Computed values

With HSEsol, we obtain for CsCl-type rhodium aluminide a V/N of 12.8 Å^3/atom.
Calculations on gadolinium ferrite perovskite with r2SCAN meta-GGA yield a V/N of 11.5 Å^3/atom. Experimentally, it has a volume of 11.50 Å³/atom (diffraction).
With vdW-DF3-opt2, we obtain for KBiSe2 (space group R-3m) a V/N of 30.0 Å^3/atom. Experimentally, it has a volume of 30.22 Å³/atom (298 K, diffraction).
Calculations on gallium(III) chloride (space group #12) with RPBE (remark: it relaxed far from the starting structure) yield a V/N of 46.3 Å^3/atom. As measured, it has a volume of 29.31 Å³/atom (diffraction).
With HSE06 hybrid DFT, we obtain for α-trilithium borate a V/N of 8.6 Å^3/atom. As measured, it has a volume of 8.74 Å³/atom (diffraction).
With optB88-vdW, we obtain for Rh2S3 (space group Pbcn) a V/N of 16.1 Å^3/atom. As measured, it has a volume of 15.54 Å³/atom (diffraction).
With r²SCAN+rVV10, we obtain for potassium metal (space group #229) a V/N of 74.7 Å^3/atom. Measurements on K (Im-3m) find a volume of 75.62 Å³/atom (diffraction).
Calculations on EuPd₂Si₂ (space group #139) with DFT-LDA yield a V/N of 16.8 Å^3/atom.
With revTPSS, we obtain for Ba3Sr2Ti5O15 (space group C2/m) a V/N of 12.5 Å^3/atom.
Calculations on A15 Mo₃Ga with revPBE+D3 yield a V/N of 14.6 Å^3/atom. When Mo3Ga (Pm-3n) is measured, the volume is 15.05 Å³/atom (35 K, diffraction).
With LAK, we obtain for full-Heusler Pd₂HfIn a V/N of 18.4 Å^3/atom.
Calculations on chromous orthosilicate (space group #70) with r²SCAN+rVV10 yield a V/N of 10.7 Å^3/atom. As measured, it has a volume of 10.89 Å³/atom (diffraction).